First-principles data

- EuOH (R-3m): DFT-HSE06 maximum local spin moment 5.933 μ_B
- CsLiMnTe2 (I-4m2), +0.8% isotropic strain within the (001) plane: DFT-PBEsol (remark: not the ground state) maximum local spin moment 4.346 μ_B, strain energy 0.511 meV/atom, average in-plane stress (tensile positive) 0.328 GPa
- InGeCrF6 (P3), on the lattice of InSnCrF6: rVV10 maximum local spin moment 2.472 μ_B
- RuAg3 (P-6m2): r2SCAN+SOC (remark: doubtful) maximum local spin moment 1.302 μ_B
- Sr2IrNiO6 (Fm-3m): TPSS maximum local spin moment 1.709 μ_B
- VMoSe4 (P-6m2): HSE12s maximum local spin moment 1.322 μ_B
- Tl2MnSnS4 (I-42m): PBEsol+U maximum local spin moment 4.523 μ_B
- SrVF6 (R-3m), on the lattice of BaVF6: WC maximum local spin moment 0.942 μ_B
- ZrMn2O6 (P-31m): r2SCAN0 (remark: not the ground state) maximum local spin moment 2.934 μ_B
- Cu2NiSnO4 (P2/m): DFT-HSE06 maximum local spin moment 1.740 μ_B
- BeMn3Te4 (P3m1), lattice parameters set to BeCd3Te4 values: AM05 maximum local spin moment 4.360 μ_B
- manganese telluride (Cmc21): DFT-PBEsol maximum local spin moment 4.124 μ_B; vs experiment: MnTe (P63/mmc): ordered moment = 4.35 μB (single crystal, for Mn, single-crystal neutron diffraction at 90 K)